DFT results

WSi₈As₇S₈ [P1]
functional: r2SCAN+rVV10
V/N: 22.0 Å³ per atom

Sr2GeTe2S2 [P21/m]
functional: r2SCAN+rVV10
V/N: 28.7 Å³ per atom

famatinite Cu3SbS4 [I-42m]
functional: r2SCAN
V/N: 19.4 Å³ per atom
experiment: volume = 19.55 Å³/atom (diffraction)

BeSnAsP [Cc]
functional: r2SCAN
V/N: 21.0 Å³ per atom

AgGaSeS [Cc]
functional: r2SCANh
V/N: 23.1 Å³ per atom

Cu₂CdSnTe₂S₂ [Fmm2]
functional: r2SCAN+rVV10
V/N: 25.1 Å³ per atom

Ba₄Ag₄Ge₂Te₉ [Pbam]
functional: r2SCAN
V/N: 32.9 Å³ per atom

Zr4C3N [R-3m]
functional: r2SCAN
V/N: 12.8 Å³ per atom